| Crystal | Space group | Case | Theory | Remark | Result | lab value |
|---|---|---|---|---|---|---|
| black orthorhombic CsPbI3 | - | +1.5% equibiaxial strain in (001) | GGA-PBEsol | - | mean atomic volume 44.2 Å³/atom | unstrained CsPbI3 (Pnma): volume 44.51 Å³/atom (295 K, diffraction) |
| cubic CaZrPb2O6 | F-43m, cubic | - | HSEsol+SOC | - | calculated smallest valence-to-conduction band gap at the same k-point 3.816 eV; median energy of optical excitations 7.423 eV | - |
| monoclinic C14H24Si2 | C2/m, monoclinic | - | AK13 | doubtful | hole effective mass m_h* harmonically averaged over directions 5.883 m_0 | - |
| C7H7IN2O | P-1 | - | LDA | - | average electron effective mass 2.97 m_0 | - |
| CrB-type ScSi | - | +3% equibiaxial strain in (100) | rSCAN | - | electronic DOS in a window of about ±0.2 eV centered on the Fermi energy 0.537 states/eV per atom; ⟨v_F⟩ 4.338 10⁵ m/s | - |
| orthorhombic FeNi2B | Pnma, orthorhombic | - | GGA-PBEsol | - | electronic DOS in a window of about ±0.4 eV centered on the Fermi energy 0.795 states/eV per atom; spin polarisation in the vicinity of the Fermi level -48.82 %; highest spin magnetic moment among all atomic sites 2.278 μ_B | - |
| orthorhombic LiSnNO | Pmmn, orthorhombic | - | MACE-MPA-0 (machine-learned potential) | - | E_f -1.01 eV/atom | - |
| tetragonal VPd7Ge2 | I4/mmm, tetragonal | - | r²SCAN | - | mean atomic volume 15.7 Å³/atom | - |
| Ba2TiSnO6 | P4/mmm | +3.6% shear strain between [001] and [110] | PBEsol+U | doubtful | hole effective mass m_h* harmonically averaged over directions 1.099 m_0 | - |
| tetragonal MgCd3Ta2Pd18 | I4mm, tetragonal | - | HSE | - | E_f -0.55 eV/atom | - |
| monoclinic Mg2Zn4Se5Te | Cm, monoclinic | +2% equibiaxial strain in (100) | M11 | - | calculated smallest valence-to-conduction band gap at the same k-point 6.829 eV | - |
| orthorhombic Cu2HgGeSe2Te2 | Fmm2, orthorhombic | - | SG4 | - | electronic DOS in a window of about ±0.4 eV centered on the Fermi energy 0.169 states/eV per atom | - |
| MoPd7 | P-6m2 | - | SevenNet-l3i5 (machine-learned potential) | - | stiffness matrix element C44 39.67 GPa; ν_VRH 0.377; polycrystalline longitudinal elastic wave velocity v_l 4.571 km/s; transverse sound velocity v_t of the polycrystalline aggregate 2.028 km/s; Debye temperature from elastic wave velocities 274.0 K | - |
| trigonal Nb2MoReTe8 | P3m1, trigonal | - | LDA | - | net magnetic moment μ 0.00 μB/atom | - |
| Al2GaPAs2 | Imm2 | - | PET-OMat-S (machine-learned potential) | - | mean atomic volume 22.7 Å³/atom | - |
| Cd3SnMgSe5 | R3m | - | r²SCAN | - | E_f -0.75 eV/atom | - |
| Ti2NbVO8 | P2/m | +1% biaxial strain in the (001) plane | r²SCAN | - | maximum first-shell bond length around vanadium 2.006 Å; ε_zz (z normal to the (001) plane) -1.107 % | - |
| Sr2SnIrO6 | C2/m | - | HSE | - | highest spin magnetic moment among all atomic sites 0.584 μ_B | - |
| triclinic C3Se8 | P-1, triclinic | - | rev-vdW-DF2 | - | mean atomic volume 23.2 Å³/atom | - |
| trigonal MnCo3Al2 | P-3m1, trigonal | - | PET-OMat-S (machine-learned potential) | - | E_f -0.44 eV/atom | - |
| PdPt4 | C2/m | - | SevenNet-l3i5 (machine-learned potential) | - | lowest zone-centre optic mode frequency (negative when imaginary) 82.75 cm^-1 | - |
| cubic LiBr | Pm-3m, cubic | - | GGA-PBEsol | - | mass per unit volume 3.472 g/cc; average nearest-neighbor distance 2.999 Å; unit cell dimension a 3.463 Å; shortest Li–X distance (X any atom) 2.999 Å | LiBr (NaCl structure, Fm-3m): density 3.464 g/cm³ |
| Mn6GaGe | P4/mmm | +2% biaxial strain in the (100) plane | PET-OMat-S (machine-learned potential) | - | mean atomic volume 12.3 Å³/atom | - |
| orthorhombic CrSi2 | Fddd, orthorhombic | - | SevenNet-0 (machine-learned potential) | - | lowest zone-centre optic mode frequency (negative when imaginary) 114.8 cm^-1 | - |